Simulation summary

TASK gives NiCu4Al5 intermetallic [P4/mmm] a calculated Eg of 0.00 eV. LDA gives the lithium tin fluoride Li2SnF6 [P42/mnm] a calculated Eg of 5.10 eV. rMS-RPBEl predicts that the C2OTi6 (001) surface [P42/mnm] (thickness t = 18.3 Å) has a calculated Eg of 0.00 eV. HSE06 gives a (11-20)-cut slab of strontium aluminum hydride SrAl2H2 (around 14 Å in thickness) a calculated Eg of 0.00 eV. PBEsol predicts that a (100) slab of strontium gold copper germanide SrAuCuGe2 [I-4m2] (thickness t = 10.9 Å) has a calculated Eg of 0.00 eV. HSE06 predicts that a (110) slab of Ni2AgAl3 intermetallic [P4/mmm] (thickness t = 6.1 Å) has a calculated Eg of 0.00 eV. HISS gives a (0001) slab of neptunium bromide NpBr3 [P63/m] (thickness t = 6.5 Å) a calculated Eg of 3.68 eV. HSE06 predicts that a (10-10) slab of W6Ag intermetallic [R-3] (thickness t = 6.9 Å) has a calculated Eg of 0.00 eV. MS-PBEl gives the yttrium scandium nitride YSc2N3 [P4/nmm] a calculated Eg of 0.32 eV. HSE06 gives the copper gallium oxide CuGaO2 [Cmcm] a calculated Eg of 2.44 eV. In the lab, CuGaO2 (delafossite) shows an optical gap of 3.6 eV (direct absorption edge). PBEsol predicts that a (100) slab of Rh2Pd intermetallic [I4/mmm] (thickness t = 4.0 Å) has a calculated Eg of 0.00 eV. HISS predicts that the Cu2Se3Si (010) surface [Imm2] (thickness t = 11.5 Å) has a calculated Eg of 0.98 eV. HSE06 predicts that the (110) surface of SrV3O8 [C2/m] (4.7 Å film) has a calculated Eg of 2.90 eV. PBEsol+DMFT predicts that the hafnium iron germanide HfFe4Ge2 [P42/mnm] has a calculated Eg of 0.00 eV. WC predicts that the (100) surface of Ti3Pt3Ge2Si [Imm2] (4.2 Å film) (remark: doubtful: the gap is so narrow that the bands may be crossed or inverted) has a calculated Eg of 0.03 eV. HSE06 predicts that the AsSSc2 (11-20) surface [R-3m] (thickness t = 9.3 Å) has a calculated Eg of 0.00 eV. LDA gives a (0001)-cut slab of CrCo3 intermetallic (thickness of about 8 Å, with substitution of the outermost Co by Ir) a calculated Eg of 0.00 eV. rVV10 predicts that a two-dimensional (2D) nanosheet of CuZnBi intermetallic [Cmcm] (2-layer stack) has a calculated Eg of 0.00 eV. HSEsol gives a sheet of GeI2 [P63mc] (4 layers) a calculated Eg of 2.57 eV. In the lab, bulk GeI2 (P-3m1) shows a band gap of 2.59 eV (optical measurement). LDA gives the (11-20) surface of La2NiZnO6 [R-3] (8.2 Å film) a calculated Eg of 0.41 eV. PBEsol gives a (311) slab of CrRh3 intermetallic [Pm-3m] (thickness t = 4.5 Å) a calculated Eg of 0.00 eV. HSE06 predicts that the AsGa2InN2 (100) surface [Imm2] (thickness t = 3.4 Å) has a calculated Eg of 1.15 eV. HSE06 gives a (010) slab of Au4Sn2Bi3 intermetallic [C2/m] (thickness t = 8.4 Å) a calculated Eg of 0.00 eV. HSE12 gives the magnesium mercury sulfide Mg2HgS3 [Fdd2] a calculated Eg of 3.10 eV. r2SCAN gives the Sb4Se3Te3 (010) surface [Immm] (thickness t = 9.1 Å) a calculated Eg of 0.00 eV. Experiment gives bulk Sb2Se1.5Te1.5 (alloy) an optical gap of 0.09 eV (optical properties). PBEsol predicts that Sc3Ir2Ni [P4/mmm] has a calculated Eg of 0.00 eV. SG4 predicts that a (0001) slab of Ni3AuBi8 intermetallic [R-3] (thickness t = 11.2 Å) has a calculated Eg of 0.00 eV. HSE06+D3 predicts that Be3SeS2 [C2/m] has a calculated Eg of 4.35 eV. PBEsol+DMFT gives NbPt2Se3Te3 [Cm] a calculated Eg of 0.00 eV. HISS gives the AsGa5P2Sb2 (100) surface [Imm2] (thickness t = 8.1 Å) a calculated Eg of 1.44 eV. M11 gives the rubidium lithium copper arsenide RbLiCuAs [P21/m] a calculated Eg of 5.68 eV. HSE06 predicts that the CGeV2 MAX phase (11-20) surface (thickness t = 7.4 Å) has a calculated Eg of 0.00 eV. When bulk CGeV2 (MAX phase, P63/mmc) is measured, the band gap is 0 eV (a metal, no gap).